Computed values

Within r²SCAN+D3, CsCl-type caesium bromide in Pm-3m, cubic is found to have a unit-cell edge length a of 4.285 Å. When CsBr (Pm-3m) is measured, a = 4.29 Å (cubic CsCl type, quoted experimental value).
ZrSeS in P3m1, trigonal was studied in hybrid DFT (HSE06), where its unit-cell edge length a equals 3.736 Å and its c-axis lattice parameter equals 6.802 Å.
Within r²SCAN+D4, caesium silver bismuth chloride double perovskite is found to have a unit-cell edge length a of 10.770 Å. Measurements on Cs2AgBiCl6 (Fm-3m) find a = 10.775 Å (powder X-ray diffraction at room temperature).
Within BEEF-vdW, SrMn2As2 in P-3m1 is found to have a unit-cell edge length a of 4.308 Å and a c-axis lattice parameter of 7.308 Å. In the lab, it shows a = 4.296, c = 7.3 Å (trigonal CaAl2Si2-type, 300 K, hexagonal setting, powder XRD Rietveld).
GdVO4 in I41/amd was studied in hybrid DFT (HSE06), where its unit-cell edge length a equals 7.222 Å and its c-axis lattice parameter equals 6.325 Å. Measurements on it find a = 7.21, c = 6.346 Å (298 K, powder XRD).
gillespite I (BaFeSi$_{4}$O$_{10}$) was studied in r²SCAN+rVV10, where its unit-cell edge length a equals 7.520 Å and its c-axis lattice parameter equals 16.075 Å. In experiments on BaFeSi4O10 (P4/ncc), a = 7.495, c = 16.05 Å (gillespite, X-ray diffraction).
Within AM05, Dy2S3 in Pnma is found to have a unit-cell edge length a of 7.194 Å, a b lattice parameter of 3.841 Å and a c-axis lattice parameter of 14.983 Å. Experimentally, Dy2S3 (Pnma) has a = 10.609, b = 3.864, c = 10.429 Å (diffraction, on the paper's own axes).
rocksalt potassium bromide was studied in PBE0, where its unit-cell edge length a equals 6.661 Å. In experiments on it, a = 6.59 Å (298 K).
Within rVV10, TlBiS$_{2}$ (thallium bismuth disulfide) in R-3m, rhombohedral is found to have a unit-cell edge length a of 4.175 Å and a c-axis lattice parameter of 22.188 Å. In the lab, TlBiS2 (R-3m) shows a = 4.104, c = 21.872 Å (295 K, diffraction).
Within vdW-DF-cx, IrSb3 in Im-3 is found to have a unit-cell edge length a of 9.302 Å. When it is measured, a = 9.253 Å (skutterudite, 298 K).
alpha-manganese(II) molybdate in C2/m, monoclinic was studied in BEEF-vdW, where its unit-cell edge length a equals 10.636 Å, its b lattice parameter equals 9.689 Å, its c-axis lattice parameter equals 7.229 Å and its lattice parameter β equals 105.71 °. In experiments on MnMoO4 (C2/m), a = 10.469, b = 9.516, c = 7.143 Å (single crystal, single-crystal X-ray diffraction, on the paper's own axes).
NbNi$_{3}$ in Pmmn, orthorhombic was studied in DFT (PBE), where its unit-cell edge length a equals 4.256 Å, its b lattice parameter equals 5.119 Å and its c-axis lattice parameter equals 4.556 Å. Experiment gives it a = 4.26, b = 5.116, c = 4.565 Å (diffraction, on the paper's own axes).
Within revTPSS, Tl$_{2}$Te$_{3}$ (dithallium tritelluride) in Cc, monoclinic is found to have a unit-cell edge length a of 12.008 Å, a b lattice parameter of 6.625 Å, a c-axis lattice parameter of 10.314 Å and a lattice parameter β of 123.26 °.
Within AM05, layered LiCoO2 in R-3m is found to have a unit-cell edge length a of 2.818 Å and a c-axis lattice parameter of 13.854 Å. In the lab, it shows a = 2.814, c = 14.052 Å (α-NaFeO2 type).
Within RPBE, Li$_{3}$N (trilithium nitride) in P6/mmm, hexagonal is found to have a unit-cell edge length a of 3.685 Å and a c-axis lattice parameter of 3.909 Å. In experiments on it, a = 3.658 Å (hexagonal).
K$_{3}$Cr$_{2}$P$_{3}$S$_{12}$ in P2$_{1}$/c, monoclinic was studied in DFT (r2SCAN), where its unit-cell edge length a equals 9.882 Å, its b lattice parameter equals 12.399 Å, its c-axis lattice parameter equals 19.453 Å and its lattice parameter β equals 113.80 °.